Simulation summary

r²SCAN gives Ni (space group Fm-3m) a cell volume per atom of 10.5 Å3/atom. In the lab, Ni (Fm-3m) shows a volume of 10.94 Å³/atom (diffraction).
vdW-DF-cx predicts that beta-MgMoO4 (space group C2/m) has a cell volume per atom of 13.6 Å3/atom. Measurements on it find a volume of 13.23 Å³/atom (293 K, diffraction).
vdW-DF2 gives Heusler Ni2VSn (space group Fm-3m) a cell volume per atom of 15.0 Å3/atom. As measured, Ni2VSn (Fm-3m) has a volume of 13.74 Å³/atom (diffraction).
vdW-DF3-opt2 gives CsOs2O6 (space group Fd-3m) a cell volume per atom of 14.6 Å3/atom.
optB86b-vdW predicts that ZrPt (space group Cmcm) has a cell volume per atom of 19.0 Å3/atom. As measured, ZrPt (Pm-3m) has a volume of 18.13 Å³/atom (diffraction).
r²SCAN predicts that γ-InSe has a cell volume per atom of 30.7 Å3/atom.
GGA-PBEsol gives argyrodite-type Ag7AsS6 a cell volume per atom of 19.8 Å3/atom. In experiments on Ag7AsS6 (P213), the volume is 20.52 Å³/atom (diffraction).
HSE gives antifluorite Li2Se a cell volume per atom of 17.8 Å3/atom. Measurements on Li2Se (Fm-3m) find a volume of 18.05 Å³/atom (diffraction).
r²SCAN+rVV10 gives FeSi-type ReSi a cell volume per atom of 13.5 Å3/atom. As measured, it has a volume of 13.61 Å³/atom (diffraction).
B3LYP predicts that Co3Al2Si3O12 (space group Ia-3d) has a cell volume per atom of 9.6 Å3/atom. Experimentally, it has a volume of 9.41 Å³/atom (diffraction).
GGA-PBE gives CrB-type PrNi a cell volume per atom of 22.6 Å3/atom. As measured, PrNi (Cmcm) has a volume of 22.06 Å³/atom (diffraction).
BEEF-vdW gives cubic elpasolite Cs2KMnF6 a cell volume per atom of 20.4 Å3/atom.
r²SCAN+D3 gives brannerite-type MgV2O6 (space group C2/m) a cell volume per atom of 10.9 Å3/atom. In experiments on it, the volume is 11.28 Å³/atom (diffraction).
MS2 predicts that Pt2Si (space group I4/mmm) has a cell volume per atom of 15.2 Å3/atom. Experimentally, it has a volume of 15.49 Å³/atom (diffraction).
PBE0 predicts that A15 Nb3Au has a cell volume per atom of 17.6 Å3/atom. Measurements on Nb3Au (Pm-3n) find a volume of 17.66 Å³/atom (diffraction).
PBE0 gives bixbyite-type Tm2S3 a cell volume per atom of 24.4 Å3/atom. Measurements on it find a volume of 24.35 Å³/atom (diffraction).
PBE+D3 gives K4Ge(P2S6)2 (space group C2/c) a cell volume per atom of 25.0 Å3/atom. Experiment gives it a volume of 25.91 Å³/atom (293 K, diffraction).
GGA-PBEsol gives AgTaO3 (space group R3c) a cell volume per atom of 11.9 Å3/atom. When it is measured, the volume is 12.10 Å³/atom (diffraction).
BLYP gives Cr (space group Im-3m) a cell volume per atom of 12.2 Å3/atom. When it is measured, the volume is 11.99 Å³/atom (diffraction).
LAK predicts that alpha-SrSiO3 has a cell volume per atom of 15.1 Å3/atom. As measured, it has a volume of 14.92 Å³/atom (293 K, diffraction).
BEEF-vdW gives eta-AuSn4 (space group Ccce) a cell volume per atom of 27.3 Å3/atom. When AuSn4 (Aea2) is measured, the volume is 24.84 Å³/atom (diffraction).
vdW-DF3-opt2 gives Zr2SnC MAX phase (space group P63/mmc) a cell volume per atom of 17.9 Å3/atom.
r²SCAN predicts that YbCl2 (space group Pbca) has a cell volume per atom of 24.6 Å3/atom. In the lab, it shows a volume of 25.61 Å³/atom (diffraction).
GGA-PBE gives Ca2AlNbO6 (space group P21/c) a cell volume per atom of 11.3 Å3/atom.
GGA-PBEsol gives CrP4 (space group C2/c) a cell volume per atom of 14.5 Å3/atom.
BEEF-vdW gives K2SO4 (space group Pnma) a cell volume per atom of 16.7 Å3/atom. Experiment gives K2SO4 (Pnma) a volume of 15.17 Å³/atom (50 K, diffraction).
B3LYP gives LuFe2O4 (space group R-3m) a cell volume per atom of 12.4 Å3/atom. Measurements on it find a volume of 12.34 Å³/atom (diffraction).
PBE+D3 predicts that BiTeI (space group P3m1) has a cell volume per atom of 37.2 Å3/atom.
AM05 predicts that SmAlO3 (space group Pnma) has a cell volume per atom of 10.4 Å3/atom. When it is measured, the volume is 10.46 Å³/atom (diffraction).
PBE0 gives antifluorite Be2B (space group Fm-3m) a cell volume per atom of 7.9 Å3/atom. When it is measured, the volume is 8.49 Å³/atom (diffraction).
optB86b-vdW predicts that post-perovskite CaIrO3 has a cell volume per atom of 11.3 Å3/atom. As measured, it has a volume of 11.31 Å³/atom (293 K, diffraction).
r²SCAN+rVV10 gives seligmannite PbCuAsS3 a cell volume per atom of 22.4 Å3/atom. Measurements on PbCuAsS3 (Pmn21) find a volume of 22.44 Å³/atom (diffraction).